Experimentally, AlN (P63mc) has an ionisation energy of 9.5 eV (air-exposed epitaxial film, unchanged after sputter and anneal, synchrotron ARUPS). When the (0001) surface of layered hexagonal AlN [P63/mmc] (8.4 Å film) is calculated with GGA-PBE, the ionization potential (IP) is 5.41 eV.
We ran GGA-PBE on the (110) surface of NiH [Fm-3m] (21.1 Å film) and found that its γ_surf is 1.57 J m-2.
We ran vdW-DF-cx on the (101̄0) facet of magnesium telluride MgTe [P6₃mc] (4.0 Å thick layer) (remark: doubtful: it includes the strain energy of another functional's geometry) and found that its γ_surf is 0.43 J m-2.
When Mn₄Cu intermetallic [R3̄m] is calculated with r²SCAN, the electronic density of states near the Fermi level (within about 0.2 eV) is 0.997 states/eV per atom.
We ran GGA-PBEsol on the (010) facet of HfZrPdPtSi₂ [Pmc2₁] (22.6 Å thick layer) and found that its mean NN distance is 2.548 Å, its z_max − z_min of the slab's atomic positions is 21.24 Å and its shortest interatomic distance is 2.413 Å.
We ran PBE+D3(BJ) on a sheet of GaSe and found that its ionization potential (IP) is 5.86 eV.
Experiment gives Ti (P63/mmc) a work function of 4.33 eV (approximate). When the (001) facet of fcc Ti (8.2 Å thick layer) is calculated with r²SCAN, the vacuum work function is 4.00 eV.
In the lab, ZnTe (P63mc) shows a band gap of 2.3 eV (nanostructure, micro-photoluminescence of single nanowires at room temperature). We ran PBE0@PBE on the (101̄0) facet of wurtzite ZnTe [P6₃mc] (3.7 Å thick layer) and found that its calculated minimum vertical band gap is 3.786 eV.
We ran PET-OMAD-S (machine-learned potential) on a neutral P vacancy defect in In₂PAs [P4̄m2] (32-atom cell, μi = μi(pure element)) and found that its energy of formation is 2.24 eV.
When a neutral native Ge interstitial in GeSi₂ [Cm] (36 atoms per supercell) is calculated with GGA-PBEsol, the calculated HOMO-LUMO gap is 0.000 eV.
When Si incorporated on the P sublattice in cristobalite-like BPO₄ (1 in every 5 substituted) is calculated with r²SCAN, the substitution energy E_sub is 1.57 eV.
When the (112̄0) facet of silver copper chloride AgCuCl₂ [P3m1] (7.9 Å thick layer) is calculated with HSE, the calculated band-gap energy is 2.92 eV.
We ran GGA-PBEsol on the (110) facet of silver tantalum sulfide AgTaS₃ [Cmcm] (6.5 Å thick layer) and found that its ionization potential (IP) is 5.43 eV.
When a sheet of BiSbS2I2 [Pmn21] (1 layer) is calculated with PBE+D4, the directionally averaged hole effective mass (harmonic mean) is 0.966 m0.
We ran GGA-PBEsol on HfWFe₂ intermetallic [P4/mmm] and found that its electronic density of states near the Fermi level (within about 0.2 eV) is 0.792 states/eV per atom, its avg. Fermi velocity vF is 3.179 10⁵ m/s, its spin polarization near the Fermi level is 62.72 % and its largest local spin magnetic moment μ_spin is 1.123 Bohr magnetons.
When W₂Re₂S₄Te₃Se [Pm] is calculated with GGA-PBE (remark: doubtful: it includes the strain energy of another functional's geometry), the mixing enthalpy with respect to Pm WReS₂Se₂ and Pm WReS₂Te₂ is 0.285 meV atom⁻¹.
Experimentally, InAs (F-43m) has a surface energy of 0.43 J/m² (single crystal, (110) face, indentation). We ran rSCAN on the (001) facet of rock-salt InAs (8.5 Å thick layer) (remark: doubtful: it includes the strain energy of another functional's geometry) and found that its γ_surf is 0.41 J m-2.
When the (101̄0) facet of titanium palladium germanide TiPdGe [P6̄2m] (7.6 Å thick layer) is calculated with GGA-PBEsol (remark: doubtful), the electronic density of states near the Fermi level (within about 0.2 eV) is 0.637 states/eV per atom.
In experiments on Co (Fm-3m), the volume is 11.17 Å³/atom (diffraction). When face-centered cubic Co is calculated with TPSS, the mean atomic volume is 10.6 Å^3/atom.
When Au incorporated on the Be sublattice in beryllium bromide BeBr₂ [P3₁21] (1 in every 9 substituted) is calculated with GGA-PBE, the unit-cell parameter a is 6.290 Å, the unit-cell parameter c is 7.204 Å, the average distance from the dopant site to its 4 nearest neighbors is 2.652 Å and the relative change in volume per atom is 3.205 %.
When the (100) facet of hafnium germanide Hf₃Ge₂ [P4/mbm] (3.6 Å thick layer) is calculated with GGA-PBE, the vacuum work function is 4.03 eV.
When the (112̄0) facet of indium gallium scandium nitride InGa₂ScN₄ [P3m1] (6.7 Å thick layer) is calculated with DFT-LDA (remark: doubtful: it includes the strain energy of another functional's geometry), the γ_surf is 1.60 J m-2.
We ran GGA-PBEsol on I incorporated on the S sublattice in a sheet of indium sulfide InS (1 in every 18 substituted) (remark: doubtful) and found that its net spin magnetization integrated over the cell is 0.500 Bohr magnetons and its largest local spin magnetic moment μ_spin is 0.015 Bohr magnetons.
When C substituting for N (site 1 of 2) in β-Si3N4 [P63/m] (6.25% C) is calculated with GGA-PBE, the net spin magnetization integrated over the cell is 1 Bohr magnetons and the largest local spin magnetic moment μ_spin is 0.230 Bohr magnetons.
We ran GGA-PBE on the (112̄0) facet of magnesium zinc oxide MgZnO₂ [R3m] (8.2 Å thick layer) and found that its electron affinity is 3.61 eV.
When a 2D sheet of cadmium zinc chloride Cd₂ZnCl₆ [C2/m] (1-layer-thick film) is calculated with PET-OMAD-S+D3(BJ) (machine-learned potential), the cleavage energy is 0.28 J m-2.
We ran optB88-vdW on the (100) facet of RhCo intermetallic [Pmmn] (9.1 Å thick layer) and found that its electronic density of states near the Fermi level (within about 0.2 eV) is 1.661 states/eV per atom, its spin polarization near the Fermi level is -12.36 % and its largest local spin magnetic moment μ_spin is 1.843 Bohr magnetons.
When body-centered cubic Mo is calculated with GGA-PBEsol, the electronic density of states near the Fermi level (within about 0.2 eV) is 0.624 states/eV per atom and the avg. Fermi velocity vF is 7.861 10⁵ m/s.
We ran GGA-PBEsol on Pd₄TeSe₃S₄ [P1] and found that its mixing enthalpy with respect to Pca21 PdSeS and Pca21 PdTeS is 5.350 meV atom⁻¹.
We ran vdW-DF2 on the (112̄0) facet of cesium nickel chloride CsNiCl₃ [P6₃/mmc] (7.1 Å thick layer) (remark: doubtful: it includes the strain energy of another functional's geometry) and found that its γ_surf is 0.36 J m-2.
Experimentally, Al0.2Ga0.8As (alloy, F-43m) has a band gap of 1.7 eV (film, host layers of quantum well solar cell). When the (100) facet of gallium aluminum arsenide Ga₄AlAs₅ [I4̄] (4.5 Å thick layer) is calculated with GGA-PBE, the calculated band-gap energy is 0.00 eV.
When Sb substituting for Se in MnSe2O6 [P21/c] (25% Sb) is calculated with WC, the net spin magnetization integrated over the cell is 5 Bohr magnetons and the largest local spin magnetic moment μ_spin is 2.589 Bohr magnetons.